Sn$_3$CGe$_2$ (space group P3m1), aluminum-on-tin substitution (Al$_{\mathrm{Sn}}$) (next to 4 Ge), 1 in 12; GGA-PBE (remark: doubtful); energy of substitution -0.33 eV
BaMg$_2$Bi$_2$ (space group P$\bar{3}$m1), under +1.5% of biaxial strain in the (0001) plane; GGA-PBE; a-axis length 4.993 Å; c-axis length 8.261 Å; vs observed: unstrained BaMg2Bi2 (P-3m1): a = 4.86, c = 8.22 Å (diffraction)